1. CFeY₂ (No. 71): SOGGA volume per atom 19.9 Å^3/atom
2. wurtzite HgSe: DFT (PBEsol) volume per atom 28.9 Å^3/atom; vs measured: HgSe (F-43m): volume = 27.98 Å³/atom (diffraction)
3. CuNi₃Pt₄ (No. 123), +2% uniaxial deformation along [001]: DFT (r2SCAN) (remark: doubtful) volume per atom 13.3 Å^3/atom
4. ramsdellite-type O₂Ti, +2.4% uniaxial deformation along [001]: DFT (PBEsol) volume per atom 11.4 Å^3/atom; vs measured: unstrained O2Ti (Pnma): volume = 11.43 Å³/atom (diffraction)
5. AsBa₂Ge₂P₃ (No. 5), +1.6% uniaxial deformation along [001]: DFT (r2SCAN) volume per atom 26.7 Å^3/atom
6. MnFe3Al2 (Cmmm), at 4 GPa: DFT (PBEsol) volume per atom 11.0 Å^3/atom
7. CaIn2GeO6 (R-3), R-3 order with 20% unlike pairs: MACE-MPA-0 (machine-learned potential) volume per atom 12.1 Å^3/atom
8. AgIr₃Pt (No. 160), at 2.5 GPa: DFT (r2SCAN) volume per atom 14.9 Å^3/atom
9. GeNi₂Si₃Zr₃ (No. 8): DFT (r2SCAN) volume per atom 15.6 Å^3/atom
10. Ag₂Al₆MoNi (No. 38), -2% uniaxial deformation along [100]: DFT (r2SCAN) volume per atom 14.8 Å^3/atom
11. trigonal BaSi2 (P-3m1), +0.75% biaxial strain in the (11-20) plane: DFT (PBEsol) volume per atom 24.7 Å^3/atom; vs measured: unstrained BaSi2 (P-3m1): volume = 25.20 Å³/atom (diffraction)
12. C₂H₈MnN₂O₄Te₂ (No. 14), at 8 GPa: r2SCAN+rVV10 volume per atom 10.6 Å^3/atom
13. Lu₆O₁₂Ta (No. 148), (0001) biaxial strain, ε = -3%: DFT (r2SCAN) volume per atom 12.4 Å^3/atom
14. brannerite-type O₆V₂Zn, (010) biaxial strain, ε = -1.5%: DFT (r2SCAN) volume per atom 10.8 Å^3/atom; vs measured: unstrained O6V2Zn (C2): volume = 11.07 Å³/atom (diffraction)
15. MgRuIn (Amm2), -3.6% biaxial strain in the (001) plane: PET-MAD-S 1.6 (machine-learned potential) volume per atom 16.3 Å^3/atom
16. AlCa₂Ir₂ (No. 71): MACE-MPA-0 (machine-learned potential) volume per atom 20.7 Å^3/atom
17. In4Al3P6As (R3m): DFT (r2SCAN) volume per atom 23.8 Å^3/atom
18. Sc₂Se₂Te (No. 71), (001) biaxial strain, ε = -1%: SCAN+rVV10 volume per atom 26.4 Å^3/atom
19. MnSi (No. 221): DFT (LDA) volume per atom 10.4 Å^3/atom; vs measured: MnSi (P213): volume = 11.82 Å³/atom (diffraction)
20. Ir₅RhTa₂ (No. 38): PET-OMat-S (machine-learned potential) volume per atom 15.0 Å^3/atom
21. CaPb₂S₃ (No. 139): hybrid DFT (HSE06) volume per atom 25.6 Å^3/atom
22. Au₆BiSn (No. 25): DFT (PBEsol) volume per atom 19.7 Å^3/atom
23. CoGe₂Zr₂ (No. 12): MACE-MPA-0 (machine-learned potential) volume per atom 17.0 Å^3/atom
24. S₇SnY₄ (No. 164), at 1 GPa: rev-vdW-DF2 volume per atom 24.4 Å^3/atom